Task: estimate the DFT (r2SCAN) result for Ti2PtAl3 (space group P3m1) (remark: without LO-TO splitting).
Answer: highest phonon wavenumber at q = 0 (without LO–TO splitting) 363 cm⁻¹

Q: What does DFT (r2SCAN) give for FeS (space group P63/mmc) (remark: without LO-TO splitting)?
A: The highest phonon wavenumber at q = 0 (without LO–TO splitting) is 358 cm⁻¹.

Q: What does MACE-MPA-0 (machine-learned potential) give for YAu₅As (space group P4/mmm, no. 123) (remark: without LO-TO splitting)?
A: The highest phonon wavenumber at q = 0 (without LO–TO splitting) is 146 cm⁻¹.

Task: estimate the DFT-PBEsol result for TiRh₇ (space group Fm3̄m, no. 225) (remark: without LO-TO splitting).
Answer: highest phonon wavenumber at q = 0 (without LO–TO splitting) 267 cm⁻¹

Task: estimate the DFT (r2SCAN) result for HfZr₂ (space group P6/mmm, no. 191) (remark: without LO-TO splitting).
Answer: highest phonon wavenumber at q = 0 (without LO–TO splitting) 160 cm⁻¹

Q: What does PET-MAD-S 1.6 (machine-learned potential) give for Hf₄Ru (space group I4/m, no. 87) (remark: without LO-TO splitting)?
A: The highest phonon wavenumber at q = 0 (without LO–TO splitting) is 152 cm⁻¹.

Q: What does hybrid DFT (HSE06) give for Zn₃Ga (space group I4/mmm, no. 139) (remark: without LO-TO splitting)?
A: The highest phonon wavenumber at q = 0 (without LO–TO splitting) is 163 cm⁻¹.

Task: estimate the DFT-PBEsol result for RbSnH₂ (space group C2, no. 5) (remark: without LO-TO splitting).
Answer: highest phonon wavenumber at q = 0 (without LO–TO splitting) 1541 cm⁻¹

Q: What does HSE06+D3(BJ) give for ZrSe3 (space group P21/m) (remark: without LO-TO splitting)?
A: The highest phonon wavenumber at q = 0 (without LO–TO splitting) is 311 cm⁻¹.
Experimentally, it has a highest zone-centre phonon of 302 cm⁻¹ (monoclinic quasi-1D ZrSe3, 300 K, Raman scattering).

Task: estimate the DFT-PBEsol result for Cd₃Zn₃SeTe₅ (space group P3m1, no. 156) (at p = 1 GPa) (remark: without LO-TO splitting).
Answer: highest phonon wavenumber at q = 0 (without LO–TO splitting) 221 cm⁻¹

Task: estimate the PET-OMat-S (machine-learned potential) result for Zn₄SSeTe₂ (space group Cm, no. 8) (-1.5% strain applied along the [010] axis) (remark: without LO-TO splitting).
Answer: highest phonon wavenumber at q = 0 (without LO–TO splitting) 279 cm⁻¹

Task: estimate the PET-OMAD-S (machine-learned potential) result for tetragonal GeP (remark: without LO-TO splitting).
Answer: highest phonon wavenumber at q = 0 (without LO–TO splitting) 327 cm⁻¹
Experiment gives GeP (C2/m) a highest zone-centre phonon of 375 cm⁻¹ (single crystal, polarised Raman).

Task: estimate the hybrid DFT (HSE06) result for NbCd₂ (space group P6/mmm, no. 191) (remark: without LO-TO splitting).
Answer: highest phonon wavenumber at q = 0 (without LO–TO splitting) 191 cm⁻¹

Q: What does MACE-MPA-0 (machine-learned potential) give for In₂Te (space group R3̄m, no. 166) (at p = 6 GPa) (remark: without LO-TO splitting)?
A: The highest phonon wavenumber at q = 0 (without LO–TO splitting) is 144 cm⁻¹.

Task: estimate the B3LYP result for KNaCdO₂ (space group C2/m, no. 12) (remark: without LO-TO splitting).
Answer: highest phonon wavenumber at q = 0 (without LO–TO splitting) 460 cm⁻¹

Q: What does DFT-PBEsol give for RbMgCl3 (space group Pm-3m) (remark: without LO-TO splitting)?
A: The highest phonon wavenumber at q = 0 (without LO–TO splitting) is 277 cm⁻¹.